DFT results

Crystal, Symmetry, Case, experiment, Functional, Remark, Volume [Å³/atom]
ZrTi2C3, Immm, -, -, DFT-PBEsol, -, 10.9
ZnMg₂O₃, #139, "biaxial ε∥ = +2.25%, (001) plane", -, rigid-ion Morse (force field), -, 9.6
Al₂RhIr, #156, -, -, PET-OMat-S (machine-learned potential), -, 14.7
otavite (CdCO₃), -, -, volume = 11.39 Å³/atom (diffraction), DFT-PBE, -, 12.1
In, #139, -, volume = 26.02 Å³/atom (diffraction), MACE-MPA-0 (machine-learned potential), doubtful, 27.2
LaAuGe, P63mc, +1.5% biaxial strain in the (0001) plane, unstrained LaAuGe (P63mc): volume = 23.45 Å³/atom (diffraction), PET-MAD-S 1.6 (machine-learned potential), -, 24.2
C15 Ir₂Sr, -, -, -, r2SCAN+SOC, -, 19.1
WZr₃N₄, #221, -, -, DFT-r2SCAN, -, 11.5
wurtzite ZnSe, -, -, volume = 22.39 Å³/atom (diffraction), RPBE, -, 24.6
epsilon-HfH₂, -, -, volume = 8.77 Å³/atom (diffraction), SevenNet-l3i5 (machine-learned potential), -, 8.7
rock-salt HfC, #225, +3% [001] uniaxial strain, -, DFT-r2SCAN, -, 12.7
SnGaSrH, #156, -, volume = 22.59 Å³/atom (diffraction), DFT-PBE, -, 22.5
c-Si, -, at 1.5 GPa, "Si (Fd-3m) at ambient pressure: volume = 20.02 Å³/atom (298 K, diffraction)", spline MEAM (force field), -, 19.7
TaAgO₃, #167, -, TaAgO3 (R3c): volume = 12.10 Å³/atom (diffraction), PET-OMAD-S (machine-learned potential), -, 12.0
ordered Sc₀.₅Al₀.₅N, #156, "biaxial ε∥ = +2.4%, (0001) plane", -, PET-OMAD-S (machine-learned potential), -, 12.3
ordered Hf₀.₅Ti₀.₅Si₂, #22, -, -, DFT-r2SCAN, -, 15.0